Calculated properties

vdW-DF3-opt2 predicts that ordered WS1.5Se0.5 (space group R3m, No. 160) has a calculated electronic band gap of 0.86 eV. r2SCAN+D3(BJ) predicts that a neutral Si vacancy (site 4 of 6) in Si8C7Ge (space group Pmm2) (32-atom cell) has a mean density of states in a window of roughly ±0.4 eV centred on E_F of 0.138 states/eV per atom. HISS gives In2Ga3AlSb6 (space group Pm, No. 6) a calculated maximum gap around the Fermi energy of 0.780 eV and a calculated highest occupied to lowest unoccupied eigenvalue gap of 0.780 eV. DD-r2SCANH gives La substituting for Nb in fergusonite YNbO4 (space group C2/c) (1 in 4) a calculated highest occupied to lowest unoccupied eigenvalue gap of 3.269 eV, a M_tot per cell of 2 Bohr magnetons and a largest on-site spin moment of 0.513 Bohr magnetons. hybrid DFT (HSE06) predicts that LaBiO4 (001) (space group C2/c, No. 15) (film 6.2 angstroms in thickness) has an electron affinity χ of 4.13 eV. hybrid DFT (HSE06) predicts that TiPdIn (10-10) (space group P6_3/mmc, No. 194) (film 16.0 angstroms in thickness) has a calculated electronic band gap of 0.00 eV. DFT (r2SCAN) predicts that alpha-cristobalite BeF2 (space group P41212) has a calculated maximum gap around the Fermi energy of 9.233 eV and a calculated highest occupied to lowest unoccupied eigenvalue gap of 9.233 eV. r2SCAN+SOC gives SrLa2Sn2 (100) (space group P4/mbm, No. 127) (film 9.0 angstroms in thickness) a surface energy σ of 0.93 J m-2. SOGGA predicts that Sn on the Sb site (SnSb) (5-fold site) in La2PtNi4Sb3 (space group C222, No. 21) (substitution level 1/9) has a mean density of states in a window of roughly ±0.4 eV centred on E_F of 0.756 states/eV per atom. Measurements on undoped Ag2CdSiS4 (Pmn21) find a band gap of 2.56 eV (powder, diffuse reflectance). optB86b-vdW gives Tl on the Cd site (TlCd) in wurtz-stannite Ag2CdSiS4 (substitution level 1/4) a calculated maximum gap around the Fermi energy of 0.934 eV and a calculated highest occupied to lowest unoccupied eigenvalue gap of 0.000 eV. Experimentally, SiO2 (α-quartz, P3121) has a band gap of 8.9 eV. B3LYP predicts that SiO2 (space group Ibam, No. 72) has a calculated maximum gap around the Fermi energy of 7.781 eV and a calculated highest occupied to lowest unoccupied eigenvalue gap of 7.781 eV. DFT (r2SCAN) predicts that TiMoNi2Al4 (space group Pmm2, No. 25) has an a of 2.804 Å, a unit-cell parameter b of 4.345 Å and a c lattice constant of 9.061 Å. PET-OMat-S (machine-learned potential) predicts that Y2Pd6PS7 (space group Cm, No. 8) (dopants close together) has a pairwise interaction energy ΔE_int (positive = repulsive) of 0.051 eV. SG4 predicts that Sr2AlO4 (100) (space group I4/mmm, No. 139) (film 9.4 angstroms in thickness) (remark: doubtful: it includes the strain energy of another functional's geometry) has a surface energy σ of 1.01 J m-2. HISS predicts that the (010) surface of MnFe2Ga (space group Immm) (6.0 Å film) (remark: doubtful: it includes the strain energy of another functional's geometry) has a surface energy σ of 1.20 J m-2. hybrid DFT (HSE06) gives ThPbI2Br4 (space group Cc) (remark: doubtful: it includes the strain energy of another functional's geometry) a mixing energy relative to ThPbI6 and ThPbBr6 in the P-31c structure of 1.158 meV atom⁻¹. DFT-PBEsol predicts that TiMo2Si2Ge4 (space group C2) has a formation energy per atom of -0.40 eV atom⁻¹. DFT-PBEsol predicts that Sn on the Al site (SnAl) (next to 6 Al, 4 Co and 4 Ni) in RuCoNiAl3 (space group P4mm, No. 99) (substitution level 1/12) has an a of 2.956 Å, a c lattice constant of 8.523 Å, an average of the 14 shortest interatomic distances from the doping site of 2.713 Å and a ΔV/V (per-atom volumes) of 2.400 %. r2SCAN+SOC predicts that the (010) surface of IrGaGe2 (space group Cmcm) (12.8 Å film) has a mean density of states in a window of roughly ±0.2 eV centred on E_F of 0.361 states/eV per atom. BEEF-vdW gives Se on the Cl site (SeCl) (site 1 of 2) in Fr2TaSCl5 (space group I4mm, No. 107) (substitution level 1/20) a M_tot per cell of 1.002 Bohr magnetons and a largest on-site spin moment of 0.517 Bohr magnetons. EAM (force field) predicts that WPt4 (space group I4/m, No. 87) has an average volume per atom of 15.7 Å3/atom. DFT (LDA) predicts that Ru5RhPt2 (11-20) (space group P3m1, No. 156) (film 5.4 angstroms in thickness) has a work function φ of 5.10 eV. DFT-PBEsol predicts that Sn6SiGe3 (space group Imm2) has an average volume per atom of 29.5 Å3/atom. DFT-PBEsol predicts that a neutral vacancy on the Cu sublattice (VCu) in CuFe2S3 (space group Pnma, No. 62) (24 atoms/cell) has a mean density of states in a window of roughly ±0.4 eV centred on E_F of 0.731 states/eV per atom and a M_tot per cell of 0.054 Bohr magnetons.